{"compound": "PtAg", "space_group": "P63/mmc, #194", "method": "BLYP", "electronic density of states near the Fermi level (within about 0.2 eV) [states/eV per atom]": 0.464, "Fermi-surface average of vF [10⁵ m/s]": 7.803}
{"compound": "NbAl5", "space_group": "Amm2", "method": "HSE03", "remark": "without LO-TO splitting", "highest Γ-point phonon frequency [cm-1]": 326}
{"compound": "CuHg2AlTeS3", "space_group": "P1", "method": "PBEsol", "remark": "without LO-TO splitting", "highest Γ-point phonon frequency [cm-1]": 416}
{"compound": "ordered In0.25Ga0.25Al0.5Sb", "space_group": "I-4, #82", "method": "HSE06", "computed energy gap [eV]": 1.27}
{"compound": "CaSnCl4", "space_group": "C2/m, #12", "method": "LDA", "E_f [eV/atom]": -1.86}
{"compound": "CrB-type scandium monosilicide", "space_group": "Cmcm, #63", "system": "-1% uniaxial strain along [010]", "method": "r²SCAN", "longest Sc bond length in the first coordination shell [Å]": 2.938, "average transverse strain [%]": 0.144}
{"compound": "Ga3AlP3N", "space_group": "Pmm2", "method": "mBEEF", "remark": "doubtful: it includes the strain energy of another functional's geometry", "mixing energy relative to Ga3AlN4 and Ga3AlP4 in the Pmm2 structure [meV/atom]": 117.7}
{"compound": "TaNi2Ag", "space_group": "P4/mmm, #123", "system": "on the lattice of VNi2Ag", "method": "HSE06", "remark": "doubtful", "Fermi-surface average of vF [10⁵ m/s]": 6.467}
{"compound": "NiCu3In2", "space_group": "P-3m1, #164", "system": "+2.4% biaxial strain in the (10-10) plane", "method": "LDA (VWN)", "electronic density of states near the Fermi level (within about 0.2 eV) [states/eV per atom]": 0.319}
{"compound": "indium phosphide (InP)", "system": "+5.4% shear strain between [001] and [110]", "method": "PBEsol", "strain-induced change in total energy [meV/atom]": 10.01, "shear stress [GPa]": 2.330}
{"compound": "TaMo2VSi4", "space_group": "Pmm2, #25", "method": "PBEsol", "compression modulus [GPa]": 197}
{"compound": "CsTlO2", "space_group": "R3m, #160", "method": "PET-OMAD-S (machine-learned potential)", "Voigt–Reuss–Hill shear modulus [GPa]": 22.30, "Young's modulus (Voigt–Reuss–Hill average) [GPa]": 60.88, "elastic constant C11 [GPa]": 122.5, "elastic constant C12 [GPa]": 70.75, "elastic constant C13 [GPa]": 35.27, "elastic constant C33 [GPa]": 149.4}
{"compound": "Nb2MoNi", "space_group": "P4/mmm", "method": "r²SCAN", "ρλ figure of merit for basal-plane transport [10⁻¹⁶ Ω m²]": 9.267, "ρ0 × λ (∥ c) [10⁻¹⁶ Ω m²]": 7.754}
{"compound": "LiICl2", "space_group": "P63/mmc", "method": "WC", "computed smallest valence-to-conduction band gap at the same k-point [eV]": 0.508}
{"compound": "TiCoAl", "space_group": "I4mm, #107", "system": "-1% uniaxial strain along [001]", "method": "EAM (force field)", "remark": "doubtful: it relaxed to a cell whose proportions differ from the given one's by over 8%", "strain-induced change in total energy [meV/atom]": 0.211, "stress along the uniaxial loading direction (positive for tension) [GPa]": -0.451}
{"compound": "Hf3TiIr4", "space_group": "Imm2", "system": "-1% biaxial strain in the (100) plane", "method": "mBEEF", "electronic density of states near the Fermi level (within about 0.2 eV) [states/eV per atom]": 0.615, "strain-induced change in total energy [meV/atom]": 4.708, "mean in-plane normal stress in the tension-positive convention [GPa]": -4.502}
{"compound": "BaBe2As2", "space_group": "I4/mmm", "method": "EV93", "electron effective mass [m_e]": 0.50}
{"compound": "BaPd2Sn", "space_group": "R-3m, #166", "method": "HSE06", "computed energy gap [eV]": 0.00}
{"compound": "RbTlGe2Cl6", "space_group": "R3, #146", "method": "PET-OMAD-S (machine-learned potential)", "V/N [A^3/atom]": 28.7}
{"compound": "LiClF4", "space_group": "I-4", "method": "r²SCAN+D3(BJ)-ATM", "maximum zone-centre vibrational frequency of the computational cell [cm-1]": 607.3}
{"compound": "InGa5AlP7", "space_group": "R3m", "method": "r²SCAN", "V/N [A^3/atom]": 21.0}
{"compound": "ordered Cd0.4Zn0.6S0.4Te0.6", "space_group": "R3m, #160", "system": "+1.6% biaxial strain in the (0001) plane", "method": "PET-OMat-S+D3(BJ) (machine-learned potential)", "remark": "without LO-TO splitting", "highest Γ-point phonon frequency [cm-1]": 307}
{"compound": "V2Ni", "space_group": "Fmmm, #69", "method": "PBEsol+SOC", "computed energy gap [eV]": 0.00}
{"compound": "In3GaAlN5", "space_group": "R3m", "method": "PBEsol", "E_f [eV/atom]": -0.31}
{"compound": "Cu2InAlO4", "space_group": "P2/m", "method": "DD-r²SCANH", "computed smallest valence-to-conduction band gap at the same k-point [eV]": 3.053}
{"compound": "Ti2RuRh", "space_group": "Fm-3m, #225", "method": "SCAN", "V/N [A^3/atom]": 14.3}
{"compound": "Y3Sc2In2N7", "space_group": "R-3m, #166", "method": "PET-MAD-S 1.6 (machine-learned potential)", "Voigt–Reuss–Hill shear modulus [GPa]": 105.1, "Young's modulus (Voigt–Reuss–Hill average) [GPa]": 261.3, "elastic constant C11 [GPa]": 328.8, "elastic constant C12 [GPa]": 96.33, "elastic constant C13 [GPa]": 81.98, "elastic constant C33 [GPa]": 345.2}
{"compound": "PtAu", "space_group": "P4/nmm, #129", "method": "HSE06", "electronic density of states near the Fermi level (within about 0.2 eV) [states/eV per atom]": 0.530, "Fermi-surface average of vF [10⁵ m/s]": 6.754}
{"compound": "ordered Cs0.5Na0.5MgP", "space_group": "P4mm, #99", "method": "LDA", "computed smallest valence-to-conduction band gap at the same k-point [eV]": 1.222}
{"compound": "beryllium telluride (BeTe)", "space_group": "P42/mnm, #136", "method": "HSE06", "computed smallest valence-to-conduction band gap at the same k-point [eV]": 2.958, "measured": "BeTe (F-43m): smallest direct gap = 4.1 eV (298 K)"}
{"compound": "BaMnP", "space_group": "P4/nmm", "method": "HSEsol", "remark": "doubtful: it relaxed to a cell whose proportions differ from the given one's by over 8%", "lowest optical phonon frequency at Γ (imaginary shown as negative) [cm-1]": 61.39}
{"compound": "α-SnS", "space_group": "Pnma", "system": "+1% biaxial strain in the (100) plane", "method": "HSEsol", "computed energy gap [eV]": 1.48, "measured": "unstrained SnS (alpha-SnS, orthorhombic Pnma): band gap = 1.05 eV"}